Calculated properties

Within DFT (PBEsol), vanadium dihydride (Fm-3m, no. 225) (in the TiH2 lattice) (remark: without LO-TO splitting) is found to have a top zone-centre optical mode of 1187 1/cm.

Within DFT (PBEsol), Pt2CoFe (Pmmm, no. 47) is found to have a net magnetization of 1.37 μB per atom.

Within GFN1-xTB (tight binding), a 2D slab of SnTi2ZrS8 (strained +1% along both in-plane axes) is found to have an energy difference ΔE with respect to the unstrained lattice of 1.475 meV/atom and an average in-plane stress σ2D (+ tensile, − compressive) of 0.640 N/m.

Within LAK, TiVO3 (R3c) is found to have a net magnetization of 0.00 μB per atom.

A sheet of Bi3SbTe6 was studied in PBE+D3(BJ) (remark: doubtful), where its CBM depth below vacuum equals 3.56 eV.

Au3Pd3Sb2 (R-3m, no. 166) was studied in DFT (PBE), where its volume equals 18.6 Å3/atom.

Within DFT (PBEsol), AlCuK4F8 (C2/m, no. 12) ((001) in-plane biaxial strain of -2%) is found to have a volume of 15.2 Å3/atom.

Within SevenNet-l3i5+D3(BJ) (machine-learned potential), ZrHfPb2O6 (R3m, no. 160) is found to have a formation energy from the elements of -2.56 eV per atom.

Within HSE06@PBE, W2TeO9 (Cmmm, no. 65) is found to have a theoretical Eg (direct) of 3.073 eV.

Within DFT (PBEsol), Hf3SiO8 (Immm, no. 71) (under uniaxial strain of -1.6% in the [010] direction) is found to have an energy difference ΔE with respect to the unstrained lattice of 4.248 meV/atom and a stress along the uniaxial loading direction (positive for tension) of -7.496 GPa.

Ga3O4 (Fd-3m, no. 227) (under uniaxial strain of +0.8% in the [001] direction) was studied in GFN1-xTB (tight binding), where its volume equals 11.8 Å3/atom.

Within DFT (PBEsol), ReO3-type aluminium fluoride is found to have an isotropic shear modulus μ (Hill approximation) of 79.50 GPa, an E_Hill of 198.4 GPa, a single-crystal elastic constant C11 of 314.5 GPa, a single-crystal elastic constant C12 of 39.46 GPa and a single-crystal elastic constant C44 of 54.16 GPa.

Within DFT (PBEsol), HfTi3O8 (P-4m2) is found to have a formation energy from the elements of -3.15 eV per atom.

Zr3Hf2O10 (R-3m, no. 166) was studied in SevenNet-l3i5+D3(BJ) (machine-learned potential), where its isotropic shear modulus μ (Hill approximation) equals 97.39 GPa, its E_Hill equals 257.7 GPa, its single-crystal elastic constant C11 equals 364.3 GPa, its single-crystal elastic constant C12 equals 164.1 GPa, its single-crystal elastic constant C13 equals 199.1 GPa and its single-crystal elastic constant C33 equals 331.5 GPa.

Within PET-MAD-S 1.6 (machine-learned potential), VTiGe4 (F222, no. 22) (under uniaxial strain of -1.6% in the [100] direction) is found to have a volume of 14.9 Å3/atom.

Within vdW-DF, Cu3BrI2 (Cm, no. 8) (Cm ordering) is found to have a formation energy from the elements of -0.48 eV per atom.

Within DFT (PBE), Sb3As (R-3m, no. 166) ((0001) in-plane biaxial strain of +1.5%) is found to have an out-of-plane strain normal to (0001) of -1.695 %.

AlGa4SbAs4 (R3m, no. 160) was studied in SevenNet-0 (machine-learned potential), where its single-crystal elastic constant C44 equals 18.50 GPa, its ν_VRH equals 0.314, its Vickers hardness predicted by an empirical model equals 3.402 GPa, its speed of sound (longitudinal, polycrystalline) equals 4.137 km/s, its S-wave velocity of the polycrystalline material equals 2.152 km/s and its θD from the mean sound velocity equals 245.8 K.

Measurements on PtSi (B31, Pnma) find a band gap of 0 eV (a metal, no gap). platinum silicide (P63/mmc, no. 194) was studied in r2SCAN meta-GGA, where its theoretical band gap Eg equals 0.00 eV.

Within DFT (PBE), W5Hf2N7 (C2/m, no. 12) is found to have a volume of 10.8 Å3/atom.

Within PBE+D3(BJ), Mo3TiS5Se3 (P3m1) is found to have a theoretical band gap Eg of 0.00 eV.

Experimentally, InTaO4 (P2/c) has a highest zone-centre phonon of 829 cm⁻¹ (powder, Raman scattering). Within DFT (PBE), wolframite indium tantalate (P2/c, no. 13) (remark: without LO-TO splitting) is found to have a top zone-centre optical mode of 779 1/cm.

Within DFT (PBEsol), TaBiSr2O6 (Amm2, no. 38) (at 4.5 GPa) is found to have a volume of 15.2 Å3/atom.

Within vdW-DF-cx, ZrPt3Si3Ge (Pm) (-1% biaxial strain in the (001) plane) is found to have a theoretical band gap Eg of 0.00 eV.